{"compound": "plumbic bromide (PbBr4)", "space_group": "C2/c, monoclinic", "system": "at 8 GPa", "method": "HSE06+D3", "average electron effective mass [m_e]": 0.37}
{"compound": "Sn2GePb", "space_group": "P-6m2, hexagonal", "method": "HSE06 hybrid DFT", "calculated E_g [eV]": 0.00}
{"compound": "HgPbS2", "space_group": "P-4m2, tetragonal", "method": "DFT (PBEsol)", "average electron effective mass [m_e]": 0.26}
{"compound": "FePdAl2", "space_group": "P4/mmm, tetragonal", "method": "DFT (PBEsol)", "bulk modulus [GPa]": 184}
{"compound": "Sb3Se4", "space_group": "P6_3/m, hexagonal", "method": "HSEsol", "calculated E_g [eV]": 0.00}
{"compound": "Nb3CrAl2C2", "space_group": "P3m1, trigonal", "method": "SevenNet-0 (machine-learned potential)", "cell volume per atom [Å³/atom]": 13.9}
{"compound": "BaTiAs2O8", "space_group": "P-3, trigonal", "method": "ωB97X", "calculated E_g [eV]": 9.81}
{"compound": "LaZr2Al", "space_group": "Cmcm, orthorhombic", "method": "HSE06 hybrid DFT", "cell volume per atom [Å³/atom]": 26.6}
{"compound": "CsBe4As3", "space_group": "P4/mmm, tetragonal", "method": "HSE06 hybrid DFT", "remark": "doubtful: it includes the strain energy of another functional's geometry", "formation enthalpy [eV per atom]": -0.34}
{"compound": "Ti2RuNiBi2", "space_group": "I-42d, tetragonal", "system": "+0.8% biaxial strain in the (001) plane", "method": "DFT (PBEsol)", "harmonic mean of the directional hole effective masses [m_e]": 0.704, "E(ε) − E(0) [meV/atom]": 1.626, "⟨σ_∥⟩ (tension positive) [GPa]": 1.704}
{"compound": "ScNi2Si3", "space_group": "I4/mmm, tetragonal", "system": "+3% uniaxial strain along [100]", "method": "N12", "cell volume per atom [Å³/atom]": 13.8}
{"compound": "Nb2Sn", "space_group": "P6_3/mmc, hexagonal", "method": "DFT (PBEsol)", "cell volume per atom [Å³/atom]": 18.6}
{"compound": "Pd4NiAgIn6", "space_group": "I4/mmm, tetragonal", "method": "DFT (PBEsol)", "remark": "without LO-TO splitting", "highest-frequency Γ mode without LO–TO splitting [cm-1]": 171}
{"compound": "C16H12O2", "space_group": "P2_1, monoclinic", "method": "rVV10", "formation enthalpy [eV per atom]": -0.17}
{"compound": "NdPd2Sn2", "space_group": "I4/mmm, tetragonal", "method": "HSEsol", "remark": "doubtful: the run may have ended in a false, metastable or unconverged electronic or spin state", "density of electronic states g(E) within roughly 0.2 eV on either side of the Fermi level [states/eV per atom]": 1.139, "spin polarization around the Fermi energy [%]": 56.18, "highest spin magnetic moment among all atomic sites [Bohr magnetons]": 3.595}
{"compound": "Cs2ThI6", "space_group": "Fm-3m, cubic", "method": "HSE06 hybrid DFT", "calculated minimum direct band gap [eV]": 4.035}
{"compound": "LiZn2AlO4", "space_group": "I-42m, tetragonal", "method": "MACE-MPA-0 (machine-learned potential)", "elastic stiffness constant C44 [GPa]": 83.16, "Hill-averaged Poisson ratio": 0.310, "isotropic aggregate V_P [km/s]": 6.602, "isotropic aggregate V_S [km/s]": 3.465, "Debye characteristic temperature from elastic data [K]": 511.9}
{"compound": "In2AsPS6", "space_group": "Pmmm, orthorhombic", "method": "AM05", "remark": "doubtful: it includes the strain energy of another functional's geometry", "energy relative to the ordered Imm2 structure [meV/atom]": 1.599}
{"compound": "2H-niobium(IV) selenide", "method": "PBEsol+DMFT", "max. long-lived d moment (PM state) [Bohr magnetons]": 0.285, "largest equal-time local magnetic moment of any d shell [Bohr magnetons]": 1.713}
{"compound": "InGa4P4Sb", "space_group": "Imm2, orthorhombic", "system": "+2% biaxial strain in the (001) plane", "method": "DFT (PBEsol)", "cell volume per atom [Å³/atom]": 23.0}
{"compound": "C24H12Cl4N4O2S8", "space_group": "P-1", "system": "at 6 GPa", "method": "PBEsol+D3(BJ)", "density of electronic states g(E) within roughly 0.4 eV on either side of the Fermi level [states/eV per atom]": 0.066}
{"compound": "zinc monosulfide (ZnS)", "space_group": "P3m1, trigonal", "system": "-1% biaxial strain in the (10-10) plane", "method": "Stillinger-Weber (force field)", "cell volume per atom [Å³/atom]": 19.6, "experiment": "unstrained ZnS (8-layer polytype, P63mc): volume 19.71 Å³/atom (diffraction)"}
{"compound": "RuCo3NiAg3", "space_group": "P1, triclinic", "system": "P1 order with 40% unlike pairs", "method": "DFT (PBEsol)", "density of electronic states g(E) within roughly 0.4 eV on either side of the Fermi level [states/eV per atom]": 1.022, "spin polarization around the Fermi energy [%]": -47.09, "highest spin magnetic moment among all atomic sites [Bohr magnetons]": 1.784}
{"compound": "MoAu4", "space_group": "I4/mmm, tetragonal", "method": "TM", "density of electronic states g(E) within roughly 0.2 eV on either side of the Fermi level [states/eV per atom]": 0.458}